Task: estimate the DD-RSH-CAM result for B4 MgS (started as wurtzite).
Answer: computed smallest direct gap 5.375 eV

Q: What does PBEsol give for C40 CrSi$_2$ [P6$_2$22, No. 180] (-1.2% uniaxial strain along [0001])?
A: The computed smallest direct gap is 0.500 eV.
Measurements on unstrained CrSi2 (P6222) find a smallest direct gap of 0.67 eV (optical absorption).

Task: estimate the TASK result for BaSe$_2$ [I4/mcm, No. 140].
Answer: computed smallest direct gap 2.307 eV

Task: estimate the HSE06 result for Pb4SnS4Se [R3m].
Answer: computed smallest direct gap 0.576 eV

Q: What does DD-PBE0+SOC give for Y$_2$In$_2$GaN$_5$ [R-3m, No. 166] (on the lattice of Sc2In2GaN5)?
A: The computed smallest direct gap is 2.787 eV.

Q: What does evGW0@PBEsol give for SrYF$_5$ [P-1, No. 2]?
A: The computed smallest direct gap is 9.716 eV.

Task: estimate the r²SCAN result for Mg$_2$Cd$_5$S$_7$ [R3m, No. 160].
Answer: computed smallest direct gap 1.942 eV

Task: estimate the rVV10 result for Ga$_3$TeSe$_2$ [Cm, No. 8] (+0.5% biaxial strain in the (001) plane).
Answer: computed smallest direct gap 0.170 eV

Q: What does HSE12 give for Mg$_2$SiO$_4$ [P-3m1, No. 164] (+2.4% uniaxial strain along [1-100], other dimensions held)?
A: The computed smallest direct gap is 7.026 eV.
As measured, unstrained Mg2SiO4 (forsterite, Pnma) has a band gap of 8.8 eV (298 K, approximate value).

Task: estimate the M06 result for Sr$_2$CaO$_3$ [P-3m1, No. 164] (+1% biaxial strain in the (0001) plane).
Answer: computed smallest direct gap 5.795 eV

Task: estimate the HSE06 result for Mg2AgGaS4 [I-42m].
Answer: computed smallest direct gap 3.354 eV and hole mass (harmonic mean over directions) 1.919 m_e

Q: What does rev-vdW-DF2 give for ordered In$_{0.4}$Ga$_{0.4}$Al$_{0.2}$N [R3m, No. 160]?
A: The computed smallest direct gap is 0.507 eV.

Task: estimate the EV93 result for Y$_2$O$_2$Te [I4/mmm, No. 139] (+1.6% uniaxial strain along [100], other dimensions held).
Answer: computed smallest direct gap 2.324 eV

Task: estimate the DD-r2SCANH result for Ca5B3O9F [Cm] (-0.75% uniaxial strain along [010]).
Answer: computed smallest direct gap 8.064 eV

Task: estimate the PBEsol result for HfAuGa [F-43m, No. 216] (+3% biaxial strain in the (001) plane).
Answer: computed smallest direct gap 0.652 eV

Q: What does HSE06 give for ordered Zn$_{0.5}$Hg$_{0.5}$Te [P3m1, No. 156]?
A: The computed smallest direct gap is 0.711 eV.

Q: What does HSE06 give for CsRb$_2$BiF$_6$ [R3, No. 146] (-0.5% biaxial strain in the (0001) plane)?
A: The computed smallest direct gap is 6.246 eV, the energy relative to the unstrained cell is 0.168 meV/atom and the mean in-plane stress, positive in tension is -0.221 GPa.

Task: estimate the HSE06 result for BaAg$_2$SiSe$_2$Te$_2$ [C2, No. 5].
Answer: computed smallest direct gap 1.242 eV

Task: estimate the r2SCAN+D3(BJ) result for TiSnPtS6 [P3m1] (on the lattice of TiSnPtSe6).
Answer: computed smallest direct gap 0.627 eV

Q: What does HSE06 give for Ca$_2$SnO$_4$ [Pbam, No. 55] (-3% biaxial strain in the (001) plane)?
A: The computed smallest direct gap is 4.661 eV, the energy relative to the unstrained cell is 20.42 meV/atom and the mean in-plane stress, positive in tension is -8.616 GPa.
In experiments on unstrained Ca2SnO4 (Pbam), the band gap is 5.05 eV.

Task: estimate the r²SCAN result for AgZnGaS3 [Cm].
Answer: computed smallest direct gap 1.321 eV

Q: What does HSE06 give for ordered In$_{0.8}$Al$_{0.2}$P$_{0.2}$Sb$_{0.8}$ [I-4m2, No. 119]?
A: The computed smallest direct gap is 0.600 eV and the hole mass (harmonic mean over directions) is 0.096 m_e.

Task: estimate the HISS result for Pb$_3$HfTi$_2$O$_9$ [P4mm, No. 99].
Answer: computed smallest direct gap 4.254 eV and hole mass (harmonic mean over directions) 0.515 m_e

Task: estimate the sX-LDA result for MgCu2SiS4 [Pmn21] (-3.6% biaxial strain in the (010) plane).
Answer: computed smallest direct gap 3.180 eV
In the lab, unstrained MgCu2SiS4 (Pmn21) shows a band gap of 3.2 eV (powder, UV/Vis/NIR diffuse reflectance).